r2SCAN predicts that La4Pd3Zn (Pmm2) has a cell volume per atom of 26.2 A^3/atom. r2SCAN gives MgRhPt2 (P4/mmm) a cell volume per atom of 14.8 A^3/atom. r2SCAN gives La2AgAuGe2 (P-6m2) a cell volume per atom of 24.1 A^3/atom. r2SCAN gives MgTiIr2 (P4/mmm) a cell volume per atom of 14.8 A^3/atom. r2SCAN gives CrAu3 (Pmmn) a cell volume per atom of 17.0 A^3/atom. r2SCAN+rVV10 predicts that FrYbTe2 (R-3m) has a cell volume per atom of 39.5 A^3/atom. r2SCAN predicts that BaRhAl4 (Pmma) has a cell volume per atom of 21.6 A^3/atom. r2SCAN+rVV10 predicts that Sr2NpSe4 (Pbam) has a cell volume per atom of 29.8 A^3/atom. r2SCAN+rVV10 gives SrCuMnTe3 (P2_1/m) a cell volume per atom of 27.4 A^3/atom. r2SCAN predicts that Cs2PdIrO6 (P-3m1) has a cell volume per atom of 18.5 A^3/atom. r2SCAN gives SrPdZn3 (Cmcm) a cell volume per atom of 20.0 A^3/atom. r2SCAN+U+rVV10 predicts that AgNiCl4 (P2/m) has a cell volume per atom of 21.6 A^3/atom. r2SCAN predicts that MnPt5Ge (P4/mmm) has a cell volume per atom of 15.7 A^3/atom. r2SCAN predicts that Co3Zn4 (I4/mmm) has a cell volume per atom of 12.4 A^3/atom. r2SCAN predicts that Hf4Zr4In3 (Immm) has a cell volume per atom of 22.4 A^3/atom. r2SCAN+rVV10 gives LaAcTh2As4 (P2/m) a cell volume per atom of 28.8 A^3/atom. r2SCAN predicts that Mg2CuZn (P4/mmm) has a cell volume per atom of 16.2 A^3/atom. r2SCAN+rVV10 gives Ba3PbBr4F4 (P4mm) a cell volume per atom of 24.1 A^3/atom. r2SCAN+rVV10 predicts that ScInBr4 (C2/m) has a cell volume per atom of 31.6 A^3/atom. r2SCAN+rVV10 gives Na2Pb3ThTe6 (C2/m) a cell volume per atom of 33.6 A^3/atom. r2SCAN+U gives CuZrTiO5 (P2_12_12_1) a cell volume per atom of 11.1 A^3/atom. As measured, it has a volume of 11.01 Å³/atom (295 K, diffraction). r2SCAN+rVV10 predicts that Na2In2SnSe6 (C2/m) has a cell volume per atom of 25.4 A^3/atom. r2SCAN+U gives Cs3Pu2Br9 (P-3m1) a cell volume per atom of 40.2 A^3/atom. r2SCAN gives ordered Mg0.5Zn1.5Ag (C2/m) a cell volume per atom of 15.9 A^3/atom.